DFT results

crystal, space group, case, functional, remark, net moment [μB per atom], observed
CsKUBr6, F-43m, -, HSE03, -, 0.22, -
tetragonal barium yttrium manganese phosphide BaYMn4P4, P4/mmm, at 1.5 gigapascals, PBEsol+SOC, -, 0.53, -
hexagonal nickel cobalt germanide NiCo5Ge3, P6_3/mcm, -, DFT-PBEsol, -, 0.19, -
rhombohedral calcium copper chloride CaCuCl6, R-3, -, DFT-PBEsol, -, 0.13, -
rhombohedral ruthenium gallium chloride RuGaCl6, R-3, "(0001) in-plane biaxial strain of +3%, no out-of-plane cell relaxation", DFT-HSE06, -, 0.12, -
orthorhombic Co3PtAl4 intermetallic, Pmmm, in the unit cell of Ru3PtAl4, DFT (LDA), -, 0.16, -
L10 FeNi, P4/mmm, -1.2% uniaxial strain along [001], r²SCAN-L, -, 1.65, "unstrained FeNi (alloy, Fm-3m): saturation moment per atom = 1.64 μB (magnetic induction)"
tetragonal cadmium manganese oxide CdMnO3, I4/mcm, -, WC, not the ground state, 0.60, -
monoclinic sodium manganese bismuth oxide Na3Mn2BiO6, C2/m, at 10 gigapascals, r²SCAN-L, -, 0.00, -
tetragonal calcium silver copper fluoride CaAg2CuF8, I-4, in the unit cell of BaAg2CuF8, DFT-r2SCAN, -, 0.03, -
thortveitite-type copper(II) pyroarsenate, -, -1.6% [001] uniaxial strain, DFT (LDA), "doubtful: the run may have ended in a false, metastable or unconverged electronic or spin state", 0.00, -
cubic ZrFeRu4 intermetallic, F-43m, in the unit cell of ZrFeCo4, GAM, -, 0.76, -